Computed values

Compound & Symmetry & Functional & Remark & Result & lab value \\
\hline
Br2Cl3CsMn & #74 & r2SCAN+rVV10 & - & largest atom-resolved magnetic moment 4.37 μB; spontaneous magnetization 0.00 T; energy change from FM to the most stable non-FM ordering -36 meV per magnetic atom & - \\
CsF6Mn2 & #227 & r2SCAN & - & largest atom-resolved magnetic moment 3.81 μB; spontaneous magnetization 0.71 T; magnitude of the spin polarization at the Fermi level 100 %; energy change from FM to the most stable non-FM ordering 29 meV per magnetic atom & - \\
CrI3Rb & #194 & PBE & - & largest atom-resolved magnetic moment 3.67 μB; spontaneous magnetization 0.24 T; magnitude of the spin polarization at the Fermi level 100 %; energy change from FM to the most stable non-FM ordering 9 meV per magnetic atom & - \\
BaLiMn3N3 & #129 & r2SCAN+rVV10 & - & largest atom-resolved magnetic moment 3.28 μB; spontaneous magnetization 0.00 T; energy change from FM to the most stable non-FM ordering -657 meV per magnetic atom & - \\
Br7HgMnW & #12 & r2SCAN+U+rVV10 & - & largest atom-resolved magnetic moment 4.53 μB; spontaneous magnetization 0.19 T; energy change from FM to the most stable non-FM ordering -114 meV per magnetic atom & - \\
Ag2CuMnO4 & C2 & PBE & - & largest atom-resolved magnetic moment 2.29 μB; spontaneous magnetization 0.23 T; energy change from FM to the most stable non-FM ordering 65 meV per magnetic atom & - \\
Ga3Pd2U & #191 & r2SCAN & the magnetic order is undecided & largest atom-resolved magnetic moment 2.46 μB; spontaneous magnetization 0.00 T; magnitude of the spin polarization at the Fermi level 0.0 % & Ga3Pd2U (BaB2Pt3 type, P63/mmc): ordered moment 0.5 μB (for U, neutron diffraction) \\
PbY3 & #221 & r2SCAN & - & largest atom-resolved magnetic moment 0.56 μB; spontaneous magnetization 0.25 T; magnitude of the spin polarization at the Fermi level 42 %; energy change from FM to the most stable non-FM ordering 33 meV per magnetic atom & - \\
FeO4Sb & #13 & r2SCAN+U & - & largest atom-resolved magnetic moment 3.99 μB; spontaneous magnetization 0.00 T; energy change from FM to the most stable non-FM ordering -19 meV per magnetic atom & - \\
BeEuO4Si & #173 & r2SCAN & the magnetic order is undecided & largest atom-resolved magnetic moment 6.80 μB; spontaneous magnetization 0.97 T; energy change from FM to the most stable non-FM ordering 1 meV per magnetic atom & - \\
Cl4CrNa2 & #14 & r2SCAN & - & largest atom-resolved magnetic moment 3.43 μB; spontaneous magnetization 0.00 T; energy change from FM to the most stable non-FM ordering -4 meV per magnetic atom & - \\
CaVSiO4 & Imma & r2SCAN+U & - & largest atom-resolved magnetic moment 2.17 μB; spontaneous magnetization 0.00 T; energy change from FM to the most stable non-FM ordering -159 meV per magnetic atom & - \\
MnO2 & #59 & PBE & - & largest atom-resolved magnetic moment 2.06 μB; spontaneous magnetization 0.00 T; energy change from FM to the most stable non-FM ordering -109 meV per magnetic atom & MnO2 (rutile, P42/mnm): ordered moment 2.34 μB (for Mn, neutron scattering) \\
CoMnNiSc & #216 & r2SCAN & - & largest atom-resolved magnetic moment 3.65 μB; spontaneous magnetization 1.07 T; magnitude of the spin polarization at the Fermi level 65 %; energy change from FM to the most stable non-FM ordering 140.7 meV per magnetic atom & - \\
F3KV & #166 & r2SCAN+U & - & largest atom-resolved magnetic moment 2.25 μB; spontaneous magnetization 0.00 T; energy change from FM to the most stable non-FM ordering -85 meV per magnetic atom & - \\
EuSiZn & #194 & PBE & - & largest atom-resolved magnetic moment 6.74 μB; spontaneous magnetization 1.24 T; magnitude of the spin polarization at the Fermi level 93 %; energy change from FM to the most stable non-FM ordering 26 meV per magnetic atom & - \\
LiNiO2 & #12 & r2SCAN+U & - & largest atom-resolved magnetic moment 1.66 μB; spontaneous magnetization 0.35 T; energy change from FM to the most stable non-FM ordering 2 meV per magnetic atom & - \\
MnV2O7 & C2/m & r2SCAN+U & - & largest atom-resolved magnetic moment 2.45 μB; spontaneous magnetization 0.00 T; energy change from FM to the most stable non-FM ordering -10 meV per magnetic atom & - \\
Cr2NbWO8 & C2 & r2SCAN & - & largest atom-resolved magnetic moment 2.43 μB; spontaneous magnetization 0.64 T; energy change from FM to the most stable non-FM ordering 7 meV per magnetic atom & - \\
B2FeMn4Nb2 & #59 & r2SCAN & - & largest atom-resolved magnetic moment 3.84 μB; spontaneous magnetization 0.00 T; magnitude of the spin polarization at the Fermi level 0.0 %; energy change from FM to the most stable non-FM ordering -187.5 meV per magnetic atom & - \\
Al5CoRu4 & #123 & r2SCAN & - & largest atom-resolved magnetic moment 0.14 μB; spontaneous magnetization 0.00 T; magnitude of the spin polarization at the Fermi level 0.0 %; energy change from FM to the most stable non-FM ordering 1 meV per magnetic atom & - \\
CrGe2NaS6 & #15 & PBE & - & largest atom-resolved magnetic moment 2.66 μB; spontaneous magnetization 0.00 T; energy change from FM to the most stable non-FM ordering -1 meV per magnetic atom & - \\
Cu4Fe3K4S8 & #23 & r2SCAN & - & largest atom-resolved magnetic moment 3.36 μB; spontaneous magnetization 0.12 T; energy change from FM to the most stable non-FM ordering -150 meV per magnetic atom & - \\
Fe3Ni & #123 & r2SCAN & - & largest atom-resolved magnetic moment 2.90 μB; spontaneous magnetization 2.27 T; magnitude of the spin polarization at the Fermi level 57 %; energy change from FM to the most stable non-FM ordering 69 meV per magnetic atom & - \\